According to mBEEF, PbClI(100) surface in P4/nmm (slab thickness = 14.2 Å) has an electron affinity of 3.8 eV.

According to HISS, InAl3PAs3(11-20) surface in R3m (slab thickness = 6.1 Å) has a calculated band gap of 1.3 eV.

At the r2SCAN+rVV10 level, substitutional Mo on the Sn site (MoSn) in Sr2SnO4 in P4_2/ncm (1/4 substitution) shows a calculated widest gap near the Fermi level of 2.132 eV and a calculated gap between filled and empty levels of 0.377 eV. In experiments on undoped Sr2SnO4 (Cmce), the optical gap is 4.6 eV (roughly, at an unstated temperature, by optical absorption).

According to rev-vdW-DF2, a 2D slab of Hf2ZrSe6 in C2/m (thickness 1 layer) has a calculated band gap of 0.5 eV.

At the r2SCAN+rVV10 level, VTeSe4 in P-1 shows a density of states within about 0.4 eV of the Fermi level of 0.378 states/eV per atom.

According to HSE06+D3, a 2D slab of ZnTe in R-3m (thickness 1 layer) has an electron affinity of 3.7 eV. Experiment gives ZnTe (cubic, F-43m) an electron affinity of 3.5 eV.

According to r²SCAN, Ag6InAl in P4/mmm has a density of states within about 0.4 eV of the Fermi level of 0.292 states/eV per atom.

At the r²SCAN level, Ba3GeO in I4/mcm (remark: doubtful: the gap is so narrow that the bands may be inverted) shows a hole mass (harmonic mean over directions) of 0.125 m_e.

According to r2SCAN+rVV10+SOC, Sb substituting for Te (site 3 of 4) in Hg2Zn3SeTe4 in Cm (1 in 12) (remark: doubtful: it includes the strain energy of another functional's geometry) has a substitution energy of 1.2 eV.

According to GGA-PBEsol, a neutral Mg interstitial in MgNiF5 in C2/c (28-atom cell, from the pure elements) (remark: not the ground state) has a formation energy of -6.7 eV.

According to HSE, substitutional Sn on the Ag site (SnAg) in chalcopyrite AgAlS2 (1/8 substitution) (remark: doubtful: it includes the strain energy of another functional's geometry) has a substitution energy of 2.7 eV.

At the PET-OMAD-S+D3(BJ) (machine-learned potential) level, Rh2AlGa in P21 shows a volume of 13 Å³/atom.